First-principles data

[HSE03] Pd5Al7 (I4mm): mean atomic volume = 17 Å3/atom
[DFT-r2SCAN] FeNiCo (Imm2): mean atomic volume = 11 Å3/atom
[SCAN+rVV10] Mn2B2Si (Cmmm) (remark: doubtful: the cell isn't fully relaxed): mean atomic volume = 8 Å3/atom
[DFT-r2SCAN] Bi2PtPdSr2 (Pc): mean atomic volume = 29 Å3/atom
[DFT-HSE06] GaAu3Ba2 (Pmm2): mean atomic volume = 29 Å3/atom
[DFT-r2SCAN] Zn5SSe4 (R3m): mean atomic volume = 22 Å3/atom
[SevenNet-l3i5 (machine-learned potential)] Mg2RuGa3 (R-3m), -3% biaxial strain in the (0001) plane: mean atomic volume = 16 Å3/atom
[MACE-MPA-0 (machine-learned potential)] AlMoV2 (Immm): mean atomic volume = 14 Å3/atom
[DFT-HSE06] In3AlGa2P5Bi (Cm): mean atomic volume = 25 Å3/atom
[DFT-r2SCAN] B2 AlPt (Pm-3m): mean atomic volume = 14 Å3/atom
[DFT-r2SCAN] LaCeNi2O6 (R32): mean atomic volume = 11 Å3/atom
[DFT-PBEsol] B1 GaN, uniaxial strain ε = +2% along [001]: mean atomic volume = 9 Å3/atom [lab value: unstrained GaN (P63mc): volume 11.52 Å³/atom (diffraction)]
[r2SCAN+D3(BJ)] Ga5As4P (Imm2): mean atomic volume = 22 Å3/atom
[DFT-PBEsol] TaNb3As4O4 (Cm): mean atomic volume = 20 Å3/atom
[MACE-MPA-0 (machine-learned potential)] BiFeLa3 (R3m), under biaxial strain of -2% in the (0001) plane: mean atomic volume = 29 Å3/atom
[PET-OMAD-S (machine-learned potential)] TaPd (P4/mmm): mean atomic volume = 16 Å3/atom